Computed values

Crystal  Symmetry  System  Method  Incompressibility [GPa]  measured
hcp Zn  -  -  PBEsol, Reuss's bound, as under hydrostatic pressure  77  bulk modulus = 59.8 GPa (hcp)
α-Ti  P63/mmc  -  OFR2  121  bulk modulus = 104 GPa (293 K)
skutterudite CoP3  -  -  PBE0  161  bulk modulus = 152 GPa (skutterudite)
orthorhombic AlYO3  -  -  vdW-DF2  179  bulk modulus = 192 GPa (GdFeO3-type perovskite, isothermal, from high-pressure compression)
B1 PbS  -  on the r2SCAN+rVV10 structure  RPA  64  bulk modulus = 51 GPa (alpha, rock salt (B1), angle-dispersive powder XRD in DAC)
alpha-Sn  Fd-3m  -  DFT-HSE06  44  bulk modulus = 42.5 GPa (semiconducting form)
barium yttrium copper oxide (Ba2YCu3O7)  Pmmm  -  vdW-DF2  96  bulk modulus = 125 GPa (adiabatic; optimal oxygen content, O7-δ)
neodymium boride (NdB6)  Pm-3m  -  r2SCAN+D4  185  bulk modulus = 205 GPa (single crystal, 200 K, ultrasonic)